Compound  Space group  System  Functional  Remark  Result  lab value
CrNbS$_{2}$O$_{10}$  P4, No. 75  -  DFT (PBEsol)  -  cell volume per atom 11.3 Å3/atom  -
magnesium silicon nitride (MgSiN$_{2}$)  R3m, No. 160  -  PET-OMAD-S (machine-learned potential)  without LO-TO splitting  highest Γ-point phonon frequency 1027 cm-1  MgSiN2 (wurtzite-derived orthorhombic, Pna21): highest zone-centre phonon = 1026 cm⁻¹ (powder, Raman)
Ta$_{2}$N$_{3}$  P-3m1, No. 164  same cell size and shape as V$_{2}$N$_{3}$  DFT (PBE)  -  DOS near E$_{F}$ (about ±0.2 eV) 0.241 states/eV per atom  -
PdNi$_{2}$  Immm, No. 71  [001] axis strained by +1.5%, remaining dimensions unchanged  MACE-MPA-0 (machine-learned potential)  -  E(ε) − E(0) 2.242 meV atom⁻¹; σ (uniaxial, tension positive) 3.708 GPa  -
Cd2HgS2Se  P3m1  +0.8% biaxial strain in the (0001) plane  DFT (PBE)  -  lowest optical phonon frequency at Γ (imaginary shown as negative) 26.27 cm-1  -
ScPb2TaO6  Pmm2  -  DFT (LDA)  doubtful: it includes the strain energy of another functional's geometry  enthalpy of formation -2.66 eV per atom  -
ScSbO$_{4}$  I4$_{1}$/amd, No. 141  -  DFT (PBEsol)  -  directionally averaged hole effective mass (harmonic mean) 1.665 m0; Hill shear modulus 35.63 GPa; isotropic Young's modulus in the Voigt–Reuss–Hill (VRH) scheme 99.02 GPa; elastic constant C$_{11}$ 224.2 GPa; elastic constant C$_{12}$ 88.19 GPa  -
Pb3SnF10  Pmmm  -  DFT (PBE)  -  ρ$_{calc}$ 7.587 g/cm^3; mean nearest-neighbor separation 2.354 Å; lattice parameter a 3.864 Å; b lattice parameter 6.901 Å; c 7.637 Å; ⟨d⟩ from the Sn site to its 4 NNs 2.058 Å  -
FeSi-type osmium monosilicide  P2$_{1}$3, No. 198  biaxially strained by -1% in the (111) plane  MACE-MPA-0 (machine-learned potential)  without LO-TO splitting  highest Γ-point phonon frequency 435 cm-1  -
ordered FeSn$_{0.5}$Si$_{0.5}$  P-6m2, No. 187  -  WC  -  net magnetization 0.59 μ_B/atom  -
A15 Zr3Sn  Pm-3n  -  MACE-MPA-0 (machine-learned potential)  -  lowest optical phonon frequency at Γ (imaginary shown as negative) 91.82 cm-1  -
α-cristobalite germanium dioxide  -  -  GLLB-SC  -  electron band mass 0.54 m0  -
zirconium silicate (ZrSiO$_{4}$)  R-3m, No. 166  at 2 GPa  rigid-ion Morse (force field)  -  cell volume per atom 23.3 Å3/atom  ZrSiO4 (I41/amd) at ambient pressure: volume = 10.90 Å³/atom (diffraction)
rhombohedral perovskite lanthanum aluminate  -  (11-20) plane strained biaxially by +3%, remaining dimensions unchanged  DFT (LDA)  -  calculated E$_{g}$ 3.44 eV  unstrained LaAlO3 (R-3c): band gap = 5.6 eV (single crystal, optical measurement)
molybdenum borocarbide (Mo$_{2}$BC)  I-4m2, No. 119  biaxially strained by +2% in the (001) plane  DFT (PBEsol)  -  lattice parameter a 3.162 Å; c 16.11 Å; ρ$_{calc}$ 8.852 g/cm^3; mean nearest-neighbor separation 2.087 Å; min. Mo–1NN distance 2.285 Å; maximum distance from Mo to its first-shell neighbors 2.406 Å  unstrained Mo2BC (Cmcm): density = 8.74 g/cm³ (from unit cell)
Mg$_{2}$ZnO$_{3}$  I4/mmm, No. 139  biaxially strained by +0.75% in the (001) plane  hybrid DFT (HSE06)  -  calculated E$_{g}$ 4.25 eV  -
InGaMgO$_{4}$  R3m, No. 160  -  DFT (PBEsol)  -  electron band mass 0.24 m0  -
NaLiGe$_{4}$O$_{6}$  P-3m1, No. 164  -  DFT (PBE)  -  enthalpy of formation -1.20 eV per atom  -
Ba2LaTaO6  Pmm2  -  DFT (PBEsol)  -  cell volume per atom 17.7 Å3/atom  -
ordered MgS0.25Se0.25Te0.5  P-42m, #111  -0.5% isotropic strain within the (001) plane  MACE-MPA-0 (machine-learned potential)  -  cell volume per atom 29.5 Å3/atom  -
PdCu5  C2/m  -0.8% biaxial strain in the (010) plane  PET-OMAD-S (machine-learned potential)  -  E(ε) − E(0) 1.175 meV atom⁻¹; average of the two in-plane principal stresses (tension taken as positive) -1.966 GPa  -
Nb2CrN3  P-6m2  -  DFT (r2SCAN)  -  DOS near E$_{F}$ (about ±0.4 eV) 0.441 states/eV per atom  -
D022 VNi$_{3}$  I4/mmm, No. 139  at 4 GPa  MACE-MPA-0 (machine-learned potential)  -  cell volume per atom 11.1 Å3/atom  VNi3 (I4/mmm) at ambient pressure: volume = 11.31 Å³/atom (diffraction)
1T-tantalum disulfide  -  -  DFT (PBEsol)  -  calculated E$_{g}$ 0.00 eV  -